Calculated properties

Q: What does r²SCAN give for MoBr3 (Pmmn, #59)?
A: The lattice constant a is 6.191 Å, the lattice constant b is 11.838 Å and the lattice constant c is 6.842 Å.
When it is measured, a = 6.06, b = 11.423, c = 6.595 Å (diffraction, on the paper's own axes).

Q: What does r²SCAN+D3 give for HgF (I4/mmm, #139)?
A: The lattice constant a is 3.626 Å and the lattice constant c is 10.989 Å.
As measured, HgF (I4/mmm) has a = 3.66, c = 10.9 Å (diffraction).

Q: What does vdW-DF2 give for cubic TiBaO3?
A: The lattice constant a is 4.088 Å.
As measured, it has a = 4.012 Å (perovskite).

Q: What does HSE06 give for chalcopyrite AgAlS2 (I-42d)?
A: The lattice constant a is 5.738 Å and the lattice constant c is 10.399 Å.
When AgAlS2 (I-42d) is measured, a = 5.707, c = 10.28 Å (chalcopyrite, 298 K).

Q: What does r²SCAN give for In4Ba5Te4S7 (Imm2, #44)?
A: The lattice constant a is 4.410 Å, the lattice constant b is 39.483 Å and the lattice constant c is 7.431 Å.
In experiments on it, a = 4.376, b = 39.11, c = 7.345 Å (293 K, diffraction, on the paper's own axes).

Task: estimate the optB88-vdW result for Cu3SbSe3 (Pnma).
Answer: lattice constant a 7.974 Å, lattice constant b 10.521 Å and lattice constant c 7.090 Å
As measured, Cu3SbSe3 (Pnma) has a = 7.987, b = 10.614, c = 6.837 Å (diffraction, on the paper's own axes).

Q: What does SCAN give for t-Na3PS4?
A: The lattice constant a is 6.884 Å and the lattice constant c is 7.068 Å.
When it is measured, a = 6.952, c = 7.076 Å (tetragonal, diffraction).

Task: estimate the BLYP result for B2 AlRu.
Answer: lattice constant a 3.037 Å
As measured, it has a = 2.992 Å (diffraction).

Q: What does HSE06+D3 give for full-Heusler MnCo2Ge?
A: The lattice constant a is 5.645 Å.
Experimentally, it has a = 5.748 Å.

Q: What does RPBE give for SbAs (R3m, #160)?
A: The lattice constant a is 4.111 Å and the lattice constant c is 11.646 Å.
As measured, it has a = 4.066, c = 10.889 Å (single crystal, 295 K, single-crystal X-ray diffraction).

Task: estimate the optB88-vdW result for monoclinic GeP.
Answer: lattice constant a 15.465 Å, lattice constant b 3.686 Å, lattice constant c 9.330 Å and cell angle β 101.54 degrees
Experimentally, it has a = 15.14, b = 3.638, c = 9.19 Å (on the paper's own axes).

Task: estimate the SCAN result for α-Al3Y.
Answer: lattice constant a 6.302 Å and lattice constant c 4.540 Å
Experimentally, it has a = 6.276, c = 4.582 Å.

Q: What does PBE0 give for tetragonal MoSi2?
A: The lattice constant a is 3.189 Å and the lattice constant c is 7.797 Å.
As measured, it has a = 3.2, c = 7.88 Å (tetragonal).

Task: estimate the optB88-vdW result for In2La2BaSe7 (Pbam, #55).
Answer: lattice constant a 12.207 Å, lattice constant b 13.041 Å and lattice constant c 4.226 Å

Q: What does PBE+D3 give for Bi3CsSe5 (Pnma, #62)?
A: The lattice constant a is 22.529 Å, the lattice constant b is 4.145 Å and the lattice constant c is 12.404 Å.
In the lab, it shows a = 22.74, b = 4.171, c = 12.472 Å (293 K, diffraction, on the paper's own axes).

Task: estimate the r²SCAN result for MnGeAs2 (I-42d, #122).
Answer: lattice constant a 5.823 Å and lattice constant c 11.066 Å

Q: What does GGA-PBEsol give for Tl2Te (C2/c)?
A: The lattice constant a is 15.632 Å, the lattice constant b is 8.885 Å, the lattice constant c is 30.926 Å and the cell angle β is 100.25 degrees.

Task: estimate the PBE+D3 result for Ca10Ge16B6O51 (Pba2, #32).
Answer: lattice constant a 15.182 Å, lattice constant b 26.481 Å and lattice constant c 4.747 Å

Task: estimate the BEEF-vdW result for bcc Cr.
Answer: lattice constant a 2.889 Å
Experimentally, it has a = 2.885 Å (bcc, 293 K).

Task: estimate the revPBE+D3 result for CaV2O6 (C2/m) (remark: it relaxed far from the starting structure).
Answer: lattice constant a 9.402 Å, lattice constant b 3.580 Å, lattice constant c 7.148 Å and cell angle β 111.48 degrees
Experiment gives CaV2O6 (C2/m) a = 10.049, b = 3.671, c = 7.033 Å (powder XRD, on the paper's own axes).

Q: What does MS2 give for zinc-blende CuCl?
A: The lattice constant a is 5.367 Å.
Measurements on CuCl (F-43m) find a = 5.41 Å (cF8).

Q: What does revPBE give for Cs2CdGe3S8 (P212121) (remark: it relaxed far from the starting structure)?
A: The lattice constant a is 7.712 Å, the lattice constant b is 14.571 Å and the lattice constant c is 17.666 Å.
Measurements on it find a = 7.419, b = 12.51, c = 17.084 Å (293 K, diffraction, on the paper's own axes).

Q: What does revTPSS give for β-SiC?
A: The lattice constant a is 4.357 Å.
Experiment gives SiC (F-43m) a = 4.358 Å (β).

Q: What does r²SCAN+rVV10 give for Zn2GeO4 (R-3, #148)?
A: The lattice constant a is 14.199 Å and the lattice constant c is 9.493 Å.
Measurements on it find a = 14.233, c = 9.526 Å (undoped, XRD Rietveld refinement).

Q: What does PBE+D3 give for LaTi2Al20 (Fd-3m)?
A: The lattice constant a is 14.555 Å.
When it is measured, a = 14.771 Å (298 K, diffraction).

Task: estimate the optB88-vdW result for K2AgIn3Se6 (C2/c).
Answer: lattice constant a 11.790 Å, lattice constant b 11.781 Å, lattice constant c 21.442 Å and cell angle β 98.29 degrees

Q: What does BEEF-vdW give for MnP-type CrAs?
A: The lattice constant a is 5.683 Å, the lattice constant b is 3.690 Å and the lattice constant c is 6.244 Å.
In the lab, it shows a = 5.652, b = 3.465, c = 6.209 Å (powder X-ray diffraction, on the paper's own axes).

Q: What does HSEsol give for W2ZrO8 (P2_13, #198)?
A: The lattice constant a is 9.143 Å.
Experiment gives W2ZrO8 (P213) a = 9.159 Å (cubic).

Q: What does rev-vdW-DF2 give for anglesite (PbSO4) (Pnma)?
A: The lattice constant a is 8.464 Å, the lattice constant b is 5.426 Å and the lattice constant c is 6.988 Å.
When it is measured, a = 8.48 Å (synchrotron powder XRD, on the paper's own axes).

Q: What does vdW-DF2 give for C15 Co2Zr?
A: The lattice constant a is 7.042 Å.
When it is measured, a = 6.954 Å (MgCu2 type (C15), X-ray diffraction).

Task: estimate the revTPSS result for antifluorite Na2O.
Answer: lattice constant a 5.560 Å
Experiment gives it a = 5.55 Å (295 K).

Q: What does GGA-PBEsol give for HoNiSb (F-43m)?
A: The lattice constant a is 6.236 Å.
As measured, it has a = 6.29 Å (diffraction).